Simulation summary

Formula	Symmetry	Functional	Result	experimental value
cubic Na$_{2}$WO$_{4}$	-	r2SCAN+U	ρ 5.19 g/cm³; E$_{compound}$ − E$_{competing}$ phases -71 meV/atom	-
CaGaGe	P63/mmc	DFT (PBEsol)	bulk resistivity at room temperature 61.5 μΩ cm	-
YAgTe2	P-421m	r2SCANh	electronic dielectric constant 8.81; frequency of the softest optical mode at the Brillouin-zone center 39 1/cm; ω$_{max}$(Γ) with LO–TO splitting 194 1/cm	-
α-Mg$_{3}$Sb$_{2}$	-	r2SCAN+rVV10	bulk modulus 47 GPa	bulk modulus 38 GPa (trigonal CaAl2Si2-type, 300 K, equation of state fit to powder XRD)